ScBr3, sheet; r2SCAN; IP: 7.66 eV
(10-10)-oriented hexagonal Al$_{2}$Zr$_{6}$P surface [P-62m, No. 189], 13.0 Å thick layer; LDA (remark: doubtful: it includes the strain energy of another functional's geometry); surface energy per unit area: 1.97 J m-2
tetragonal Ni$_{3}$Pd$_{2}$PtFe$_{4}$ [P4mm, No. 99], Co$_\text{Fe}$ (site 4 of 4), 25% Co-doped; PBEsol+DMFT; largest local d moment surviving at long times in the paramagnet: 2.572 μ_B; largest instantaneous d-shell moment m$_{inst}$: 2.796 μ_B
cubic GaAgMgCa [F-43m, No. 216]; PET-OMAD-S (machine-learned potential); incompressibility: 48 GPa
tetragonal Zr$_{3}$Te [P4/mmm, No. 123], S$_\text{Te}$, substituted fraction x = 1/8; PBEsol; density of states within about 0.4 eV of the Fermi energy: 0.909 states/eV per atom
(100)-oriented tetragonal ZnLiRbO$_{2}$ surface [I-4m2, No. 119], 3.5 Å thick layer; r2SCAN+D3(BJ); IP: 4.10 eV
Ag2In2SeTe3 [C2], I substituting for Te (site 1 of 2), 16.7% I; r2SCAN; calculated largest eigenvalue gap in the neighborhood of the Fermi level: 0.398 eV; calculated energy gap between occupied and unoccupied states: 0.000 eV
(001)-oriented orthorhombic CuRb$_{2}$Cl$_{2}$Br$_{2}$ surface [Cmce, No. 64], 10.7 Å thick layer; HSE06; calculated bandgap: 2.22 eV; vs experiment: bulk CuRb2Cl2Br2 (Cmce): optical gap = 1.88 eV (powder, called the band gap by the source)
Rb2NaHgF6 [Fm-3m], Ag substituting for Hg, 1 in 4; LDA (remark: doubtful: the average over energy may be far from the value at the Fermi level itself, and can even change the other way); density of states within about 0.4 eV of the Fermi energy: 0.482 states/eV per atom
monoclinic Sn2SeSO10 [C2, monoclinic]; HSE06; calculated bandgap: 4.27 eV
triclinic Al$_{3}$In$_{4}$AsSb$_{6}$ [P1, No. 1]; M05-2X; calculated largest eigenvalue gap in the neighborhood of the Fermi level: 2.829 eV; calculated energy gap between occupied and unoccupied states: 2.829 eV
Al$_{8}$Rh$_{2}$Fe, (001) slab, about 11 Å thick, orientation given in the ordered crystal's axes, with silicon in place of the outermost aluminum; HSE06; density of states within about 0.2 eV of the Fermi energy: 0.162 states/eV per atom; DOS spin polarization near E$_{F}$: 43.82 %; largest local spin magnetic moment μ$_{spin}$: 2.658 μ_B